With DFT (r2SCAN), we obtain for K3NaN4Br2 [Cm] a softest optical mode frequency at q = 0 (negative if unstable) of 49.07 cm⁻¹.
Calculations on PbCu₂GeCl₆ [R3̄] with GW (G0W0@HSE06) yield a calculated band-gap energy of 3.37 eV.
With HISS, we obtain for dihafnium selenide (Hf₂Se) [P6₃/mmc] a volume of 20.7 Å3/atom.
Calculations on Sn₂ZrS₄Se₂ [P3m1] (at a pressure of 2 GPa) with B1WC yield a calculated Eg^dir of 1.997 eV.
Calculations on HgCdSTe [Cm] (+2.4% [010]/[001] shear strain) with HSE12 yield a calculated band-gap energy of 0.91 eV.
With DFT (r2SCAN), we obtain for Sn4SSe2Te [C2/m] a volume of 27.7 Å3/atom.
With EAM (force field), we obtain for Al₈Pt₃Ni [Pm3̄m] a maximum zone-centre phonon frequency ω_max of the modelled cell of 311.9 cm⁻¹ and an enthalpy of mixing ΔH_mix from the Fm3̄m end members PtAl₂ and NiAl₂ of 7.475 meV per atom.
Calculations on CaSn2Sb [P4/mmm] (-3% biaxial strain in the (001) plane) with DFT (LDA) (remark: doubtful) yield a mean Fermi speed of 8.154 10⁵ m/s and an elastic strain energy of 13.74 meV per atom.
Calculations on Rb₂K₂LiF₅ [C2/m] with DFT-PBEsol yield a ΔHf of -2.64 eV atom⁻¹.
With hybrid DFT (HSE06), we obtain for NiPt₂Co [C2/m] a calculated band-gap energy of 0.00 eV.
Calculations on beta-gallium monoselenide [P6₃/mmc] (at a pressure of 0.5 GPa) with GW (G0W0@HSE06) yield a calculated Eg^dir of 2.434 eV. Experiment gives GaSe (P63/mmc) at ambient pressure a smallest direct gap of 1.97 eV (powder, diffuse reflectance).
Calculations on CaTi2Ir2 [I4/mmm] (at 7.5 GPa) with SevenNet-l3i5 (machine-learned potential) yield a volume of 18.7 Å3/atom.
Calculations on GaCu₂ [P3̄m1] with hybrid DFT (HSE06) yield a bulk modulus K of 118 GPa.
Calculations on L11 PdPt with PBEsol+DMFT yield a largest local d moment surviving at long times in the paramagnet of 0.095 μ_B, a highest instantaneous on-site magnetic moment of the d electrons of 0.742 μ_B and a QP mass enhancement of 1.083.
With BLYP, we obtain for CuZrSi₂ [P4/nmm] (remark: doubtful: it includes the strain energy of another functional's geometry) a ΔHf of -0.33 eV atom⁻¹.
Calculations on spinel Ge₂SiN₄ ((111) in-plane biaxial strain of +3%) with DD-RSH-CAM yield a calculated band-gap energy of 3.08 eV.